Computed values

* SrCaHf2O6 [No. 31]: r²SCAN magnetic moment per atom 0.00 μB/atom
* WTc4N3 [P-6m2]: r²SCAN magnetic moment per atom 0.00 μB/atom
* Rb2KCu3P2 [No. 166]: r²SCAN magnetic moment per atom 0.00 μB/atom
* MgIrAs [No. 129]: r²SCAN magnetic moment per atom 0.00 μB/atom
* LaMnZn [No. 129]: r²SCAN (remark: the magnetic order is undecided) magnetic moment per atom 1.32 μB/atom
* LiNi2O4 [Fd-3m]: r²SCAN (remark: the magnetic order is undecided) magnetic moment per atom 0.00 μB/atom
* CoV2O6 [No. 5]: r²SCAN+U magnetic moment per atom 0.00 μB/atom; vs observed: CoV2O6 (P-1): saturation moment per atom = 0.3222 μB (powder, in a saturating field, 2 K, magnetisation isotherm)
* Mg4Fe3O7 [R-3m]: r²SCAN+rVV10 (remark: the magnetic order is undecided) magnetic moment per atom 0.86 μB/atom